DFT results

When CsRb2TlRe4Se10 [R3] (temperature: 300) is calculated with Boltzmann equation in PET-MAD, on a structure that the potential relaxed and DFT didn't, the mean lattice thermal conductivity κL at 300 K (BTE, machine learning potential) is 0.20 W/(m K), the largest principal value of the lattice thermal conductivity tensor at 300 K (machine learning interatomic potential, phonon BTE) is 0.20 W/(m K), the κL along the lowest-κ direction at 300 K (MLIP, BTE) is 0.20 W/(m K), the lattice thermal conductivity anisotropy ratio κ_max/κ_min at 300 K (BTE, machine-learned potential) is 1.01, the Tr(κL)/3 of the isotope-pure crystal at 300 K from the phonon Boltzmann equation with an ML interatomic potential is 0.20 W/(m K) and the mean frequency-normalised phonon linewidth at 300 K from MLIP-based Boltzmann transport is 5.40 %.
We ran HSEsol on ordered Ga0.25Al0.75Se [P3m1] and found that its calculated band gap is 2.00 eV.
When the (150) YSc2P2S surface [Immm] is calculated with PBEsol, the surface energy per unit area is 1.02 J/m².
We ran r²SCANh on koechlinite (Bi2MoO6) and found that its V/N is 13.9 A^3/atom. When Bi2MoO6 (Pca21) is measured, the volume is 13.64 Å³/atom (diffraction).
We ran HSEsol on HgAs2 [Pna2_1] and found that its magnetization M is 0.00 μ_B/atom.
When karrooite (magnesium dititanate) is calculated with r2SCAN, the V/N is 11.0 A^3/atom. In experiments on MgTi2O5 (Cmcm), the volume is 11.37 Å³/atom (diffraction).
We ran r²SCAN with the coupling to phonons on Sc2Os3Al [P6_3/mmc] and found that its r2SCAN Sommerfeld coefficient is 22.70 mJ/(mol K²).
We ran an independent-particle absorption spectrum (r²SCAN+rVV10, shifted to HSE06's gap) on CsScP2S6 [P312] (remark: by direct transitions alone, 0.07 eV above the indirect gap) and found that its optical absorption edge taken at α = 1 μm⁻¹ is 3.67 eV.
We ran HSE06 on Be3MoN4 [P-43m] and found that its calculated band gap is 3.88 eV.
When Fe5NbO10 [P-1] is calculated with derived from displacements and Berry phases for the dielectric response (r²SCAN+U), the average frequency ω_avg of the polar lattice vibrations is 173 cm^-1.
When Dy2Ni3B6 [Cmmm] (compare: mixture) is calculated with RPBE (remark: 4f levels left out), the electronic band gap from the Hammer–Hansen–Nørskov (RPBE) functional is 0.00 eV.
We ran Ziman's formula (on r²SCAN's electron-phonon coupling, with PBEsol's spin-orbit correction) on Lu3NiC4 [Immm] (spin-orbit: if heavy) and found that its d ln ρe-ph/dT at T = 300 K (r2SCAN, SOC-corrected where applicable) is 0.452 % per K.
We ran r2SCAN on Ni2AlO4 [Fd-3m] and found that its ΔEf is -1.86 eV per atom.
We ran r²SCAN+rVV10 on Ba4ZnGaN4 [I4_1/amd] and found that its ΔEf is -0.65 eV per atom.
When LaGaN2 [Pbca] is calculated with G0W0 with the Wannier-Mott model (from r²SCAN) (remark: with the binding by the Wannier-Mott model), the calculated optical gap E_opt from G_0W_0 plus the Bethe-Salpeter equation is 3.07 eV.
When B22P3S4 [P-3m1] is calculated with HSE06, the calculated band gap is 3.85 eV.
We ran r2SCAN on the (11-20) NiMn2GaO6 surface [P1] and found that its surface energy per unit area is 1.39 J/m².
We ran TASK on ordered Sn0.5Si0.5As [P3m1] and found that its calculated band gap is 0.57 eV.
When Be10O7N2 [P3m1] (temperature: 300, grain: 20) is calculated with Boltzmann equation in r²SCAN, the isotropic average of the lattice thermal conductivity tensor at 300 K (Boltzmann transport, r2SCAN meta-GGA) is 137.51 W/(m K), the lattice thermal conductivity along the least conductive direction at 300 K (BTE, r2SCAN) is 71.44 W/(m K), the κL anisotropy (max/min) at 300 K from the r²SCAN phonon BTE is 2.39, the mean relative phonon linewidth at 300 K (BTE, r2SCAN) is 0.27 %, the ratio of coherence conductivity κc to total lattice thermal conductivity κL at 300 K (BTE with the r2SCAN functional) is 0.74 % and the isotropically averaged lattice contribution to the thermal conductivity for a crystallite size of 20 nm at 300 K (DFT, r2SCAN) is 34.3 W/(m K).
We ran r2SCAN on BaLa2ZnO5 [I4/mcm] and found that its V/N is 15.3 A^3/atom. In experiments on it, the volume is 15.38 Å³/atom (diffraction).
When ScO [P63/mmc] is calculated with r2SCAN, the r2SCAN electron-phonon resistivity at 300 K in the lowest-resistivity direction is 26.74 μΩ-cm, the resistivity anisotropy ρ_max/ρ_min (r2SCAN) is 3.27, the electrical resistivity due to phonon scattering at 77 K, calculated with Ziman's formula and the r2SCAN functional is 3.99 μΩ-cm, the r2SCAN relative temperature coefficient of the electron-phonon resistivity, d(ln ρ)/dT, at 300 K is 0.423 % per K, the Drude momentum relaxation time at T = 300 K calculated with r²SCAN is 12.2 fs and the Drude plasma frequency calculated with r2SCAN is 2.84 eV.
When SnBrF [Pnma] is calculated with B3LYP, the calculated Eg^dir is 5.21 eV, the calculated density is 2.13 g cm⁻³ and the formation energy with respect to competing phases is -13 meV atom⁻¹.
We ran HSE06 on Mg2GeTa2O9 [R3c] and found that its calculated band gap is 4.93 eV.
When Lu2Sn2O7 [Imma] is calculated with a calculation of effective masses (r²SCAN on HSE06's structure, without spin-orbit coupling), the m*_DOS,e is 0.32 m₀, the DOS effective mass md* for holes is 5.33 m₀, the mean hole effective mass mh* is 1.28 m₀, the minimum interband spacing to the next-higher band over near-edge electron states is 2.26 eV, the electron effective mass in the lightest direction is 0.31 m₀ and the heaviest principal electron mass is 0.36 m₀.